Computed values

MgHfF6 (Fm-3m)
functional: r²SCAN
volume: 15.6 Å³ per atom

Ca1 Mn1 O3 (Pnma, orthorhombic)
functional: LDA
D$_{calc}$: 4.88 g/cc

O3 Yb2 (R$\bar{3}$c, rhombohedral)
functional: r²SCAN+rVV10
calculated direct band gap: 0.54 eV
experimental value: O3 Yb2 (Ia-3): band gap = 5.2 eV

Al1 Ru1 Sc1 Zr1 (F$\bar{4}$3m, cubic)
functional: GGA-PBE
calculated band gap: 0.00 eV

ilmenite KSbO$_3$
functional: r²SCAN+rVV10
volume: 15.2 Å³ per atom
experimental value: volume = 15.11 Å³/atom (diffraction)

tetragonal BaZn$_2$As$_2$
functional: HSE
calculated direct band gap: 0.82 eV

B11 K3 Si3 (Cm, monoclinic)
functional: r²SCAN+rVV10
E$_f$: -0.05 eV atom⁻¹

PbNiO3 (R3c)
functional: GGA-PBE
B$_0$: 117 GPa

Ga1 Nb1 O4 (I4$_1$md, tetragonal)
functional: GW (G₀W₀@r²SCAN)
calculated band gap: 3.67 eV

KBaGaTe5 (I4)
functional: r²SCAN+rVV10
net magnetic moment μ: 0.00 μ_B/atom

F2 O5 Si3 (Ama2, orthorhombic)
functional: DD-RSH-CAM
calculated DD-RSH-CAM E$_g$(min. direct) − E$_g$(fundamental): 0.20 eV

Be2 Co3 Hf1 (P6/mmm, hexagonal)
functional: GGA-PBE
net magnetic moment μ: 0.21 μ_B/atom

C1 O1 V2 (R$\bar{3}$m, rhombohedral)
functional: GGA-PBE
volume: 9.3 Å³ per atom

Bi1 S2 Sn1 (R$\bar{3}$m, rhombohedral)
functional: r²SCAN
volume: 24.8 Å³ per atom

CrTiO4 (Pmn21)
functional: r²SCAN+U
B$_0$: 231 GPa

Na1 O2 Tb1 (C2/m, monoclinic)
functional: r²SCAN
D$_{calc}$: 6.46 g/cc